r2SCAN-L predicts that monoclinic Hf<sub>2</sub>SnS<sub>4</sub>Te<sub>2</sub> in Cm has a DOS near E<sub>F</sub> (about ±0.4 eV) of 0.197 states/eV per atom.
HSE06 predicts that monoclinic NaRbBi<sub>2</sub>S<sub>4</sub> in C2 has a calculated energy gap of 2.21 eV.
AM05 gives rhombohedral Zr<sub>2</sub>Nb<sub>5</sub> in R-3m a DOS near E<sub>F</sub> (about ±0.2 eV) of 1.698 states/eV per atom.
r²SCAN gives Cu₂WNbTa₂ in Cmmm a DOS near E<sub>F</sub> (about ±0.2 eV) of 0.581 states/eV per atom, an intraband plasma frequency ω<sub>p</sub> (isotropic average) of 3.905 eV and a direction-averaged ρλ of 13.64 10⁻¹⁶ Ω m².
PET-OMAD-S (machine-learned potential) gives AgIn3As2Se2 in P-4m2 an atomic volume of 27.8 Å³/atom.
r²SCAN predicts that monoclinic Sr<sub>2</sub>Au<sub>4</sub>ZnAgAl<sub>4</sub> in C2/m has a DOS near E<sub>F</sub> (about ±0.4 eV) of 0.295 states/eV per atom, a Γ-point frequency of the computational cell's topmost phonon branch of 299.7 cm⁻¹ and an E<sub>mix</sub> (ref. SrAu<sub>2</sub>AgAl<sub>2</sub> and SrAu<sub>2</sub>ZnAl<sub>2</sub>, both P-3m1) of -4.567 meV/atom.
r2SCAN+rVV10 gives ZrTiHfS6 in Cm a directional harmonic mean hole mass ⟨1/m<sub>h</sub>*⟩⁻¹ of 0.710 m₀.
PBEsol predicts that rock-salt ScS in Fm-3m (+2.4% uniaxial strain along [110]) has an atomic volume of 17.2 Å³/atom. Experiment gives unstrained ScS (Fm-3m) a volume of 17.23 Å³/atom (diffraction).
HSE06 gives MnCo2Ga3 in P4/mmm (-3.6% biaxial strain in the (110) plane, other dimensions held) a DOS near E<sub>F</sub> (about ±0.2 eV) of 0.242 states/eV per atom, a spin polarization around the Fermi energy of -26.27 %, a maximum atom-resolved spin moment of 3.477 Bohr magnetons, a strain energy per atom of 95.69 meV/atom and an average in-plane stress (σ<sub>xx</sub> + σ<sub>yy</sub>)/2 (tensile > 0) of -11.99 GPa.
LDA gives HfSn2O6 in P-31m (+1.2% uniaxial strain along [0001]) a softest optical mode frequency at q = 0 (negative if unstable) of 84.35 cm⁻¹.
PBEsol gives TiSn in P63/mmc (on the lattice of TiGe) a DOS near E<sub>F</sub> (about ±0.2 eV) of 0.745 states/eV per atom and a Fermi-surface average of v<sub>F</sub> of 2.749 10⁵ m/s.
r²SCAN gives monoclinic Mg<sub>3</sub>Zn<sub>3</sub>S<sub>2</sub>Te<sub>3</sub>Se in Cm a static dielectric constant κ of 8.7.
vdW-DF-cx predicts that tetragonal TiAuIn<sub>2</sub> in P4/mmm has a DOS near E<sub>F</sub> (about ±0.2 eV) of 0.557 states/eV per atom and a Fermi-surface average of v<sub>F</sub> of 4.258 10⁵ m/s.
HSE06 predicts that rhombohedral B<sub>5</sub>P<sub>3</sub>BiSb in R3m (remark: doubtful: it includes the strain energy of another functional's geometry) has a formation energy of 0.14 eV atom⁻¹.
LDA predicts that monoclinic Mg<sub>2</sub>Al<sub>3</sub>GaO<sub>8</sub> in Cm has an atomic volume of 8.6 Å³/atom.
r2SCAN0 gives monoclinic CuGaSe<sub>2</sub> in Pm (under 0.5 GPa) a calculated energy gap of 1.84 eV. In the lab, CuGaSe2 (I-42d) at ambient pressure shows a band gap of 1.6 eV.
LDA gives CoAlGe in P4/nmm (+2% biaxial strain in the (110) plane, other dimensions held) a calculated energy gap of 0.00 eV.
r2SCAN+D3(BJ) predicts that tetragonal FeS in P4/nmm has a DOS near E<sub>F</sub> (about ±0.4 eV) of 0.576 states/eV per atom.
r²SCAN gives monoclinic Na<sub>2</sub>Pb<sub>2</sub>S<sub>3</sub> in C2/m (+1.5% strain along the [001] axis, no transverse cell relaxation) a strain energy per atom of 0.719 meV/atom and an axial stress under uniaxial loading (tensile positive) of 0.534 GPa.
SevenNet-l3i5+D3(BJ) (machine-learned potential) gives triclinic Al<sub>2</sub>Sn<sub>4</sub>O<sub>11</sub> in P-1 an atomic volume of 12.8 Å³/atom.
r²SCAN predicts that HfTi3Si2C6 in P3m1 has a lattice constant a of 3.286 Å, a c-axis length of 16.18 Å, a ρ<sub>calc</sub> of 4.941 g/cm^3 and a ⟨d<sub>NN</sub>⟩ of 1.972 Å.
PBEsol predicts that monoclinic Ba<sub>4</sub>CuAuO<sub>4</sub>Cl<sub>2</sub> in C2/m has an atomic volume of 24.7 Å³/atom.
GFN1-xTB (tight binding) gives trigonal Si<sub>3</sub>C in P-3m1 (+3% strain along the [11-20] axis, no transverse cell relaxation) a DOS near E<sub>F</sub> (about ±0.2 eV) of 0.126 states/eV per atom, a strain energy per atom of 7.836 meV/atom and an axial stress under uniaxial loading (tensile positive) of 5.085 GPa.
r²SCAN gives trigonal GaAl<sub>5</sub>P<sub>5</sub>Sb in P3m1 a ρ<sub>calc</sub> of 3.052 g/cm^3, a ⟨d<sub>NN</sub>⟩ of 2.389 Å, a lattice constant a of 3.948 Å, a c-axis length of 19.40 Å and an average P-site bond length (4 nearest neighbors) of 2.394 Å.